Calculated properties

- tetragonal Ga5As4Sb in I-4: DFT-HSE06 computed widest gap near the Fermi level 1.173 eV, computed gap between filled and empty levels 1.173 eV
- orthorhombic GeSi5 in Pmm2: DFT (LDA) computed widest gap near the Fermi level 0.449 eV, computed gap between filled and empty levels 0.449 eV
- TiSn3S8 in C2/m, Cr substituting for Sn (site 1 of 2), 1 in 6: r²SCAN+rVV10 (remark: doubtful: the moment doesn't fit the electron count, so bands are partly filled on this k-mesh) computed widest gap near the Fermi level 0.203 eV, computed gap between filled and empty levels 0.000 eV
- AgAlS2 in Pna21, Se substituting for S (site 2 of 2), 1 in 16: DFT (LDA) computed widest gap near the Fermi level 1.847 eV, computed gap between filled and empty levels 1.847 eV [measured: undoped AgAlS2 (I-42d): band gap = 3.13 eV (single crystal, room-temperature gap)]
- Ag4Br3I in I-42m: DFT-HSE06 computed widest gap near the Fermi level 2.426 eV, computed gap between filled and empty levels 2.426 eV [measured: AgBr0.75I0.25 (alloy, Fm-3m): band gap = 2.45 eV (4.2 K, analysis of the indirect optical absorption edge)]
- orthorhombic CdSnPSb in I2_12_12_1, Ga on the Sn site (Ga_{Sn}), 1-in-8 replacement: DFT-HSE06 computed widest gap near the Fermi level 0.279 eV, computed gap between filled and empty levels 0.000 eV
- monoclinic CaGaAlS4 in C2/c: DFT (LDA) computed widest gap near the Fermi level 1.324 eV, computed gap between filled and empty levels 1.324 eV
- monoclinic BeV2O6 in C2, neutral O monovacancy (v_{O}) (site 1 of 3), 36 atoms per supercell: DFT-HSE06 computed widest gap near the Fermi level 2.367 eV, computed gap between filled and empty levels 2.367 eV, net spin moment of the cell 2 μB
- tetragonal Rb2MgCdF6 in P4/mmm: DFT (LDA) computed widest gap near the Fermi level 4.222 eV, computed gap between filled and empty levels 4.222 eV
- tetragonal La2Zn2AsSbO2 in P4mm, Ga on the Zn site (Ga_{Zn}), 6.25% Ga substitution: DFT-HSE06 computed widest gap near the Fermi level 0.478 eV, computed gap between filled and empty levels 0.000 eV
- AgBS2 in R3c, K substituting for Ag, 1 in 6: DFT-r2SCAN computed widest gap near the Fermi level 2.238 eV, computed gap between filled and empty levels 2.238 eV
- orthorhombic KCuHfS3 in Cmcm, neutral Cu-on-Hf antisite (Cu_{Hf}), 36 atoms per supercell: DFT-HSE06 (remark: doubtful: the moment doesn't fit the electron count, so bands are partly filled on this k-mesh) computed widest gap near the Fermi level 0.692 eV, computed gap between filled and empty levels 0.000 eV, net spin moment of the cell 2.5 μB, largest spin moment on one atom 0.483 μB [measured: undoped KCuHfS3 (Cmcm): band gap = 1.7 eV (powder, diffuse reflectance)]
- monoclinic HgZn7SeTe7 in Pm, Sb on the Te site (Sb_{Te}) (site 3 of 7), 1-in-14 replacement: DFT (LDA) computed widest gap near the Fermi level 0.334 eV, computed gap between filled and empty levels 0.000 eV
- Y3ScO6 in R-3, S substituting for O (site 1 of 2), 4.17% S: DFT (LDA) computed widest gap near the Fermi level 3.943 eV, computed gap between filled and empty levels 3.943 eV
- monoclinic SrAl4O7 in C2/c, Au on the Al site (Au_{Al}) (site 1 of 2), 1-in-8 replacement: DFT-HSE06 computed widest gap near the Fermi level 2.912 eV, computed gap between filled and empty levels 2.912 eV [measured: SrAl4O7 (C2/c): optical gap = 5.11 eV (powder, doped with 15% Dy3+, combustion synthesis, UV absorption)]
- Pt2SSe3, Al on the Pt site (Al_{Pt}) (next to 6 Se) in a sheet, 1-in-12 replacement: DFT-HSE06 computed widest gap near the Fermi level 1.649 eV, computed gap between filled and empty levels 0.000 eV
- LiNbO2 in P63/mmc, Si substituting for O, 1 in 16: B3PW91 computed widest gap near the Fermi level 1.486 eV, computed gap between filled and empty levels 0.843 eV
- PdSnSe3 in C2/m, neutral Pd vacancy, 30-atom cell: DFT-r2SCAN computed widest gap near the Fermi level 0.342 eV, computed gap between filled and empty levels 0.206 eV
- monoclinic In2GaAl3Sb6 in Pm, Si on the Sb site (Si_{Sb}) (site 4 of 6), 1-in-24 replacement: DFT-HSE06 computed widest gap near the Fermi level 1.028 eV, computed gap between filled and empty levels 0.000 eV
- orthorhombic Al3PAsSb in C222, neutral Sb monovacancy (V_{Sb}) (site 2 of 2), 72 atoms per supercell: r²SCAN+rVV10 computed widest gap near the Fermi level 1.114 eV, computed gap between filled and empty levels 0.000 eV
- Sn3GeS4Se4 in P2/m: PBE0-1/3 computed widest gap near the Fermi level 2.347 eV, computed gap between filled and empty levels 2.347 eV
- tetragonal Cd5STe4 in I-4m2, neutral Te self-interstitial (Te_{i}), 30 atoms per supercell: DFT-HSE06 computed widest gap near the Fermi level 1.177 eV, computed gap between filled and empty levels 1.177 eV
- Sc4N2Te3 in Pnma: DFT-HSE06 computed widest gap near the Fermi level 1.758 eV, computed gap between filled and empty levels 1.758 eV
- trigonal In8P5As3 in P3m1: DFT-r2SCAN computed widest gap near the Fermi level 0.631 eV, computed gap between filled and empty levels 0.631 eV